Calculated properties

At the PBEsol level, a rhombohedral In5As4Sb(11-20) slab [R3m] (6.6-Å-thick slab) shows a conduction band minimum below the vacuum level of 4.54 eV.
At the SevenNet-l3i5 (machine-learned potential) level, an orthorhombic Ag2GeS3(100) slab [Cmc21] (17.5-Å-thick slab) shows a specific surface energy of 0.09 J m⁻².
According to LDA, a neutral Na vacancy in NaBiF2Br2 [P4mm] (under +2% of biaxial strain in the (001) plane, 24-atom cell) (remark: doubtful) has a total spin moment ms of the cell of 0.000 Bohr magnetons and a largest on-site spin moment of 0.000 Bohr magnetons.
At the PBE level, a neutral Nb vacancy defect in a sheet of WNbS4 (36-atom simulation cell) (remark: doubtful) shows a DOS near EF (about ±0.4 eV) of 0.510 states/eV per atom.
According to PBEsol, an ultrathin sheet of Ge2SeS has a conduction band minimum below the vacuum level of 3.31 eV.
At the PBE level, a rhombohedral BiLiO3(11-20) slab [R-3c] (10.9-Å-thick slab) shows a specific surface energy of 0.98 J m⁻².
At the r²SCAN level, a tetragonal Cd(001) slab [I4/mmm] (4.3-Å-thick slab) (remark: doubtful) shows a DOS near EF (about ±0.2 eV) of 0.543 states/eV per atom.
At the PBE level, a neutral interstitial B atom in L12 FeNi3 [Pm-3m] (32-atom simulation cell) (remark: doubtful) shows a total spin moment ms of the cell of 37.45 Bohr magnetons.
According to AM05, orthorhombic Al3Sc5N8 [Cmm2] (remark: doubtful: it includes the strain energy of another functional's geometry) has an E_f of -1.60 eV/atom.
According to PBE, the (010) surface of Hf2Ta3C5 [Immm] (6.8 Å film) has a workfunction of 3.61 eV.
According to LDA, a neutral Ca vacancy defect in rhombohedral CaCsH3 [R-3m] ((111) biaxial strain ε = -1% (indexed on the ordered crystal's axes), 45 atoms per cell) has a total spin moment ms of the cell of 2 Bohr magnetons and a largest on-site spin moment of 0.182 Bohr magnetons.
According to PBE, a tetragonal Zn2GeO4(110) slab [I-42d] (5.0-Å-thick slab) has a conduction band minimum below the vacuum level of 5.40 eV.
According to PBEsol, trigonal InGaCu2O4 [P-3m1] has a length of lattice vector a of 3.135 Å and a c of 11.52 Å.
At the PET-OMat-S (machine-learned potential) level, rhombohedral GaIn3P4 [R3m] shows an E_f of -0.25 eV/atom.
According to PET-OMAD-S (machine-learned potential), a corundum-type In2O3(0001) slab (9.8-Å-thick slab) has a specific surface energy of 1.20 J m⁻².
At the PBE0 level, cubic BaF2 shows a calculated largest energy gap near the Fermi level of 9.340 eV and a calculated energy separation between the highest filled and lowest empty states of 9.340 eV. In experiments on BaF2 (Fm-3m), the band gap is 10.5 eV.
At the PBE level, As substituting for S (next to 2 Mo and 1 Nb) in a sheet of MoNbS4 (12.5% As doping) (remark: doubtful: the average over energy may be far from the value at the Fermi level itself, and can even change the other way) shows a DOS near EF (about ±0.4 eV) of 0.562 states/eV per atom.
At the optB88-vdW level, Cl substituting for S in trigonal WSSe [P-3m1] (1 out of 8) (remark: doubtful) shows a total spin moment ms of the cell of 0.237 Bohr magnetons and a largest on-site spin moment of 0.047 Bohr magnetons.
According to r²SCAN, a tetragonal CuLaOSe(100) slab [P4/nmm] (4.0-Å-thick slab) has an E_vac − E_VBM of 4.04 eV.
At the PBEsol level, a thin (001)-oriented layer of NiGe (thickness ≈ 12 Å, Si substituted for the outermost Ge) shows a DOS near EF (about ±0.2 eV) of 0.427 states/eV per atom.
According to PBE+D3(BJ), PbZnSeTe [R3m] has a length of lattice vector a of 4.257 Å, a c of 23.87 Å, a theoretical density of 6.374 g cm⁻³, a mean NN distance of 2.692 Å and an average interlayer distance d of 7.955 Å.
According to PBE, a cubic TiH2(111) slab (12.8-Å-thick slab) has a film thickness measured between the outermost atomic centers of 11.97 Å and a min. internuclear distance of 1.893 Å.
At the PBEsol level, a (11-20) film of TaN (about 10 Å thick, with V for the outermost Ta) shows a total magnetic moment per atom of 0.22 μB/atom.
At the SevenNet-l3i5 (machine-learned potential) level, monoclinic Ga5N2PSb2 [Cm] shows an isotropic shear modulus μ (Hill approximation) of 12.50 GPa, a VRH-averaged elastic modulus E of 34.92 GPa and a maximum phonon frequency at Γ (simulation cell) of 331.3 cm^-1.
At the PET-OMat-S (machine-learned potential) level, an ultrathin sheet of PbSn3S2Se2 shows an alloy formation energy referenced to the corresponding Sn2SSe and Pb2SSe sheets of 5.260 meV/atom.
According to PBEsol, fluorite-type CoSi2 has a length of lattice vector a of 5.310 Å. In experiments on it, a = 5.365 Å (fluorite, 298 K).
At the r²SCAN level, a trigonal Ag2Au(0001) slab [P-3m1] (7.2-Å-thick slab) (remark: doubtful: it includes the strain energy of another functional's geometry) shows a specific surface energy of 1.05 J m⁻².
According to PBE, Ru substituting for Ti in β-TiCl3 [P63/mcm] (1 in 6) (remark: doubtful: it includes the strain energy of another functional's geometry) has a substitution energy of 3.95 eV.
According to PBE, monoclinic Cu2AgAl [P2/m] has a DOS near EF (about ±0.4 eV) of 0.296 states/eV per atom.
According to EAM (force field), monoclinic Al4MoTi [C2/m] (remark: doubtful: it relaxed to a cell whose proportions differ from the given one's by over 8%) has a volume of 17.1 Å³ per atom.
At the LDA level, the (110) surface of Cd2SSe [P4/mmm] (5.5 Å film) shows a conduction band minimum below the vacuum level of 5.00 eV.
According to PBE, a thin (001)-oriented layer of SiO2 (thickness ≈ 9 Å, S substituted for the outermost O) has a calculated band gap of 2.85 eV.